Simulation summary

rev-vdW-DF2 gives AgCoO4 (space group Amm2) a D_calc of 6.186 g/cm^3, a mean distance to the closest neighbouring atom of 1.952 Å, an a of 4.086 Å, a lattice constant b of 2.868 Å, a unit cell dimension c of 10.57 Å and an average Ag-site bond length (6 nearest neighbors) of 2.119 Å.

r2SCAN gives Pb3V10Si3 (space group P-62m) a D_calc of 8.123 g/cm^3, a mean distance to the closest neighbouring atom of 2.459 Å, an a of 7.476 Å, a unit cell dimension c of 5.132 Å and an average Pb-site bond length (11 nearest neighbors) of 2.786 Å.

PBEsol predicts that NbZr2CN2 (space group Cm) (Cm order with 67% unlike pairs) has a D_calc of 6.975 g/cm^3, a mean distance to the closest neighbouring atom of 2.167 Å, an a of 10.58 Å, a lattice constant b of 5.992 Å, a unit cell dimension c of 5.497 Å and a lattice parameter β (conventional cell) of 120.5 deg.

r2SCAN predicts that δ-TiH2 has a D_calc of 3.865 g/cm^3, a mean distance to the closest neighbouring atom of 1.909 Å, an a of 4.409 Å and an average Ti-site bond length (8 nearest neighbors) of 1.909 Å. Experiment gives TiH2 (Fm-3m) a density of 3.75 g/cm³ (fcc) and a = 4.454 Å (CaF2 type).

PBE predicts that B1 TiC has a D_calc of 4.890 g/cm^3, a mean distance to the closest neighbouring atom of 2.166 Å, an a of 4.333 Å and an average Ti-site bond length (6 nearest neighbors) of 2.166 Å. In the lab, it shows a density of 4.94 g/cm³ (fcc) and a = 4.329 Å (fcc).

PBE predicts that Sc (space group Im-3m) has a D_calc of 3.012 g/cm^3, a mean distance to the closest neighbouring atom of 3.181 Å, an a of 3.673 Å and an average Sc-site bond length (8 nearest neighbors) of 3.181 Å. In experiments on Sc (Im-3m), a = 3.752 Å (β, bcc, 1623 K). In experiments on Sc (hcp, P63/mmc), the density is 2.985 g/cm³.

PBEsol gives Cd3HgSTe3 (space group Pmm2) a D_calc of 6.239 g/cm^3, a mean distance to the closest neighbouring atom of 2.671 Å, an a of 4.485 Å, a lattice constant b of 8.996 Å, a unit cell dimension c of 6.285 Å and an average Cd-site bond length (4 nearest neighbors) of 2.755 Å.

PBEsol predicts that AlInSb2 (space group P3m1) has a D_calc of 5.070 g/cm^3, a mean distance to the closest neighbouring atom of 2.702 Å, an a of 4.455 Å, a unit cell dimension c of 7.342 Å and an average Al-site bond length (4 nearest neighbors) of 2.693 Å.

PBEsol predicts that VCs3O4 (space group I-42m) has a D_calc of 4.304 g/cm^3, a mean distance to the closest neighbouring atom of 2.163 Å, an a of 5.996 Å, a unit cell dimension c of 11.03 Å and an average Cs-site bond length (4 nearest neighbors) of 2.899 Å.

PBE gives C15 Al2Y a D_calc of 3.888 g/cm^3, a mean distance to the closest neighbouring atom of 2.944 Å, an a of 7.874 Å and an average Y-site bond length (16 nearest neighbors) of 3.301 Å. In the lab, it shows a density of 3.933 g/cm³ (X-ray density) and a = 7.857 Å.

PBEsol predicts that La2ZnSnO6 (space group P4/mmm) has a D_calc of 7.207 g/cm^3, a mean distance to the closest neighbouring atom of 2.128 Å, an a of 3.981 Å, a unit cell dimension c of 8.111 Å and an average Sn-site bond length (6 nearest neighbors) of 1.998 Å.

PBE predicts that NbAs (space group I41md) has a D_calc of 7.843 g/cm^3, a mean distance to the closest neighbouring atom of 2.633 Å, an a of 3.477 Å, a unit cell dimension c of 11.76 Å and an average As-site bond length (6 nearest neighbors) of 2.638 Å. In experiments on it, the density is 7.93 g/cm³ (tetragonal) and a = 3.453, c = 11.672 Å.